Calculated properties

TiW2Al5 (P4/mmm, #123) / PET-MAD-S 1.6 (machine-learned potential) / volume 15.2 Å³ per atom
Mn2AlB2 MAB phase (Cmmm), +1.2% biaxial strain in the (100) plane / hybrid DFT (HSE06) / density of states within about 0.2 eV of the Fermi level 0.115 states/eV per atom / spin polarisation near the Fermi level 96.56 % / largest spin moment on one atom 0.633 μB / energy relative to the unstrained cell 4.289 meV/atom / mean in-plane stress, positive in tension 6.235 GPa [observed: unstrained Mn2AlB2 (Cmmm): ordered moment 0.71 μB (for Mn, 1.6 K, neutron powder diffraction)]
Ru2Ni6Si3Ge (Pm, #6), ε_biax = -0.5% in the (100) plane / DFT (r2SCAN) / longest distance from Si to its first shell of neighbours 2.557 Å / strain normal to the (100) plane 0.648 %
RbAgCdS2 (P2/c, #13) / r2SCANh / computed smallest direct gap 3.000 eV
KYCoCl6 (P312, #149) / PET-OMat-S (machine-learned potential) / elastic constant C44 5.95 GPa / Poisson's ratio (Hill average) 0.306 / longitudinal speed of sound in a polycrystal 3.216 km/s / transverse speed of sound in a polycrystal 1.700 km/s / elastic Debye temperature 182.4 K
Ba2ZnF6 (I4/mmm, #139), ε_biax = -3% in the (110) plane / HSE06+BSE / binding energy of the lowest direct exciton 1.447 eV / energy of the lowest bright exciton 7.177 eV / refractive index at 589 nm with excitons 1.633
C22H10Cl4N2 (P-1, #2), external pressure of 4 GPa / PET-MAD-S 1.6+D3(BJ) (machine-learned potential) / volume 10.3 Å³ per atom [observed: C22H10Cl4N2 (P-1) at ambient pressure: volume 12.57 Å³/atom (174 K, diffraction)]
HfTi2Zn2Al2 (C2/m, #12), ε_biax = +1.5% in the (001) plane / PET-MAD-S 1.6 (machine-learned potential) / volume 16.5 Å³ per atom